First-principles data

compound & symmetry & system & functional & remark & result & lab value \\
\hline
Ta2Nb3N5 & P-6m2 & -1.5% biaxial strain in the (0001) plane & PET-OMat-S (machine-learned potential) & - & lowest zone-centre optic mode frequency (negative when imaginary) 86.73 cm^-1 & - \\
cadmium zinc selenide (CdZnSe$_{2}$) & R3m & (0001)-plane biaxial strain: +3% & PBEsol+D3 & - & lowest zone-centre optic mode frequency (negative when imaginary) 42.14 cm^-1 & - \\
indium scandium oxide (InScO$_{3}$) & R$\bar{3}$c & - & MACE-MPA-0+D3(BJ) (machine-learned potential) & - & lowest zone-centre optic mode frequency (negative when imaginary) -158.8 cm^-1 & - \\
tantalum iridium oxide (Ta$_{3}$IrO$_{8}$) & P2/m & - & PW91 & doubtful & electronic density of states near the Fermi level (within about 0.4 eV) 0.332 states/eV per atom & - \\
Pb$_{3}$SSe$_{2}$ & Immm & (001)-plane biaxial strain: +1.2% & SevenNet-0 (machine-learned potential) & - & E$_{strain}$ 1.862 meV/atom; ⟨σ$_{∥}$⟩ (tension positive) 0.842 GPa & - \\
TiRh & P-6m2 & - & PET-OMAD-S (machine-learned potential) & - & V/N 14.6 Å3/atom & TiRh (P4/mmm): volume = 14.95 Å³/atom (diffraction) \\
potassium tantalum oxide (K$_{3}$TaO$_{8}$) & I$\bar{4}$2m & (001)-plane biaxial strain: +1.6% & DFT (PBEsol) & - & calculated E$_{g}$ 3.17 eV & - \\
potassium zinc bismuth arsenide (K$_{4}$ZnBiAs) & R3m & (10$\bar{1}$0)-plane biaxial strain: +1% & PET-OMAD-S (machine-learned potential) & - & lowest zone-centre optic mode frequency (negative when imaginary) 23.93 cm^-1 & - \\
2H-SiC & - & - & r2SCAN meta-GGA & - & calculated smallest valence-to-conduction band gap at the same k-point 4.472 eV & SiC (3C, F-43m): smallest direct gap = 6.0 eV (298 K) \\
Mg$_{2}$Zn$_{2}$SSe$_{3}$ & P3m1 & (0001)-plane biaxial strain: +1% & DFT (PBEsol) & - & V/N 23.6 Å3/atom & - \\
Ru-Cu compound RuCu$_{2}$ & Fm$\bar{3}$m & - & DFT (PBEsol) & - & V/N 15.0 Å3/atom & - \\
Pt$_{2}$SSe$_{3}$ & P2/m & uniaxially strained by -3% along [010] & PBE+D3(BJ) & - & unit-cell edge length a 6.510 Å; lattice constant b 3.608 Å; c-axis lattice parameter 9.755 Å; mass per unit volume 9.555 g cm⁻³; mean nearest-neighbour distance 2.457 Å; distance from sulfur to the closest atom in its first coordination shell 2.408 Å & - \\